Computed values

ordered Ga0.75Al0.25As in Amm2 by PW91 -> calculated band-gap energy 0.72 eV; vs measured: Ga0.75Al0.25As (alloy, F-43m): band gap 1.81 eV (film, 300 K, direct, reflectivity)
AgCrSe2 in R3m, ferromagnetically ordered by LDA -> calculated band-gap energy 0.26 eV; vs measured: AgCrSe2 (ordered layered phase, R3m): band gap 0.5 eV (single crystal, optical conductivity from reflectivity)
Pb2Se6SnZr in Cm, +2.25% [100]/[010] shear strain by LAK -> calculated band-gap energy 1.25 eV
C4HfMoTa2 in R3m, ε_[1-100] = +3%, uniaxial by r²SCAN -> calculated band-gap energy 0.00 eV
ordered Sn0.25Si0.75O2 in P2/m, ε_[001] = -0.75%, uniaxial by HSE06@PBE -> calculated band-gap energy 5.04 eV
WMoSe4, sheet, +4% biaxial strain in its plane by HSE03 -> calculated band-gap energy 1.28 eV
ordered ZnSn0.5Ge0.5O3 in R3 by GGA-PBE -> calculated band-gap energy 1.46 eV
VTe2, sheet by LDA -> calculated band-gap energy 0.00 eV
H12N6NiO4 in C2/m by HSE03 -> calculated band-gap energy 3.11 eV
N2SnZn in R-3m by PBE+D3(BJ) -> calculated band-gap energy 0.53 eV
Mg3SeTe2 in P3m1 by HSE06@PBE -> calculated band-gap energy 2.58 eV
ordered Sr0.5Ba0.5ZrO3 in I-42m by WC -> calculated band-gap energy 3.43 eV